{"compound": "half-Heusler TiNiSn", "space_group": "F-43m", "method": "RPBE", "isotropic modulus of rigidity [GPa]": 64.7, "E (polycrystalline average) [GPa]": 164, "ν (polycrystalline)": 0.265, "elastic tensor component C11 [GPa]": 206, "elastic tensor component C12 [GPa]": 70.8, "elastic tensor component C13 [GPa]": 70.8, "experiment": "shear modulus 67.5 GPa (half-Heusler, isotropic polycrystal, printed as c44, RUS), Young's modulus 171.6 GPa (half-Heusler, polycrystal, RUS), Poisson's ratio 0.271 (half-Heusler, polycrystal, RUS)"}
{"compound": "Heusler Pd2MnSn", "method": "revPBE+D3", "net magnetic moment μ [μB per atom]": 1.03, "experiment": "saturation moment per atom 1.05 μB"}
{"compound": "HfAu", "space_group": "P4/nmm, No. 129", "method": "LDA", "heat of formation [eV atom⁻¹]": -0.59}
{"compound": "elpasolite cesium silver bismuth bromide", "method": "HSE06+D3", "calculated direct band gap [eV]": 3.23, "experiment": "Cs2AgBiBr6 (Fm-3m): smallest direct gap 2.5 eV (film, optical absorption)"}
{"compound": "potassium chromate", "space_group": "Pnma, No. 62", "method": "optB86b-vdW", "cell parameter a [Å]": 7.631, "b [Å]": 5.840, "cell length c [Å]": 10.322, "experiment": "a = 5.92 Å (oP28, on the paper's own axes)"}
{"compound": "LaNiO2", "space_group": "P4/mmm, No. 123", "method": "vdW-DF3-opt2", "volume [Å3/atom]": 12.9}
{"compound": "ammonium dihydrogen arsenate", "space_group": "I-42d, No. 122", "method": "AM05", "volume [Å3/atom]": 9.9, "experiment": "volume 9.53 Å³/atom (diffraction)"}
{"compound": "Mg2GeSe4", "space_group": "Pnma, No. 62", "method": "LDA", "heat of formation [eV atom⁻¹]": -0.84}
{"compound": "RuO2", "space_group": "Pa-3", "method": "optB86b-vdW", "elastic tensor component C33 [GPa]": 481, "elastic tensor component C44 [GPa]": 166, "elastic tensor component C66 [GPa]": 166, "experiment": "C44 144 GPa (cubic Pa-3, Brillouin scattering)"}
{"compound": "potassium chloride", "method": "HSEsol", "top Γ-point phonon frequency ν_max with the long-range dipole-dipole (LO-TO) correction [cm-1]": 210, "LO phonon frequency at Γ [cm-1]": 210, "experiment": "zone-centre LO phonon 27 meV"}
{"compound": "cubic Laves phase ScNi2", "method": "BLYP", "net magnetic moment μ [μB per atom]": 0.00}
{"compound": "NaAlGe", "space_group": "P4/nmm, No. 129", "method": "revPBE+D3", "longitudinal sound speed [km/s]": 4.86, "S-wave velocity VS [km/s]": 2.78, "Debye temperature [K]": 336}